Computed values

As measured, Pt (phase not stated) has a band gap of 0 eV (a metal, no gap). When Pt (Im3̄m) is calculated with PBEsol+SOC, the computed bandgap is 0.00 eV.
We ran PBEsol on Zr₄BN₃ (Pm3̄m) (at 6 GPa) and found that its computed bandgap is 0.00 eV.
We ran vdW-DF-cx on Ca₃Sn₂O₇ (I4/mmm) and found that its computed bandgap is 2.25 eV.
We ran HSEsol+SOC on ordered Hf₀.₅Zr₁.₅PbAs (P6̄m2) and found that its computed bandgap is 0.00 eV.
When Bi2InS4I (C2/m) (-3% biaxial strain in the (001) plane) is calculated with PBEsol, the computed bandgap is 1.44 eV.
When CIn4Cl6O (R3m) (at 1 GPa) is calculated with evGW0@PBEsol, the computed bandgap is 3.36 eV.
We ran PBEsol on ordered CuIn₀.₅Ga₀.₅O₂ (P6̄m2) and found that its computed bandgap is 0.44 eV.
In experiments on unstrained CaF2 (Fm-3m), the band gap is 12.2 eV. We ran HSE03 on fluorite CaF₂ (+1.5% biaxial strain in the (110) plane) and found that its computed bandgap is 8.94 eV.
We ran r2SCAN-L on Zn2InAs2 (I4/mmm) and found that its computed bandgap is 0.00 eV.
When TaMo₃O₈ (R3̄) (on the lattice of TaRu3O8) is calculated with HSE06, the computed bandgap is 0.00 eV.
When GePtS3Se (Pm) is calculated with MN12-SX, the computed bandgap is 1.58 eV.
Experimentally, unstrained ZnSnSb2 (chalcopyrite, I-42d) has a band gap of 0.4 eV. We ran LDA on chalcopyrite ZnSnSb₂ (-1.5% uniaxial strain along [100]) and found that its computed bandgap is 0.00 eV.
We ran r2SCAN+rVV10 on CrMg₃ (I4/mmm) and found that its computed bandgap is 0.00 eV.
In experiments on unstrained MgGeO3 (Pbca), the optical gap is 5.68 eV (polycrystal, 295 K, diffuse reflectance). When ilmenite-type MgGeO₃ (R3̄) (-0.5% uniaxial strain along [1-100]) is calculated with AM05, the computed bandgap is 4.04 eV.
We ran HSE06 on OsRuRh₈ (P2/m) and found that its computed bandgap is 0.00 eV.
We ran PBEsol+DMFT on Fe2Si (P-3m1) (-1.6% uniaxial strain along [0001]) and found that its computed bandgap is 0.00 eV.
We ran TPSS on Y₃AlO₆ (R3) (at 9 GPa) and found that its computed bandgap is 4.78 eV.
We ran r2SCAN on Co₃Al (P4/mmm) and found that its computed bandgap is 0.00 eV.
When ZrTa₂Fe₃ (P4/mmm) (spins ferromagnetic) is calculated with HSE06, the computed bandgap is 0.00 eV.
We ran HSE12s on Ti₅Fe (Cmmm) and found that its computed bandgap is 0.00 eV.
When AuAg (I4₁/amd) (started as Fddd) is calculated with HSE06, the computed bandgap is 0.00 eV.
We ran HSE06 on CdNb2O6 (C2/m) (-1.2% biaxial strain in the (001) plane) and found that its computed bandgap is 4.84 eV.
We ran PBEsol on RbK2Cu3Sb2 (R-3m) and found that its computed bandgap is 1.09 eV.
We ran LDA on CaInAlSe₄ (I4̄) (-1% biaxial strain in the (100) plane) and found that its computed bandgap is 2.13 eV.
We ran HSE12 on Bi₄As₂Se₃ (P3̄m1) and found that its computed bandgap is 0.88 eV.
We ran HSE06 on ZnSbAs (P3m1) and found that its computed bandgap is 0.00 eV.
When Au4Si (I-42m) is calculated with HSE06, the computed bandgap is 0.00 eV.
When Cd₂ZnS₂Te (P3m1) is calculated with HSE12s, the computed bandgap is 0.57 eV.
As measured, unstrained Bi2S3 (Pnma) has a band gap of 1.3 eV (298 K). We ran M06 on bismuthinite (Bi₂S₃) (Pnma) (-2% uniaxial strain along [001]) and found that its computed bandgap is 2.78 eV.
We ran QSGW on BaLiBi (P6₃/mmc) and found that its computed bandgap is 1.15 eV.
We ran HSE06 on Mg₃HgZn₂S₆ (P1) (P1 order with 47% unlike pairs) and found that its computed bandgap is 3.15 eV.
We ran PBEsol+DMFT on Pd₃Zn (Fm3̄m) and found that its computed bandgap is 0.00 eV.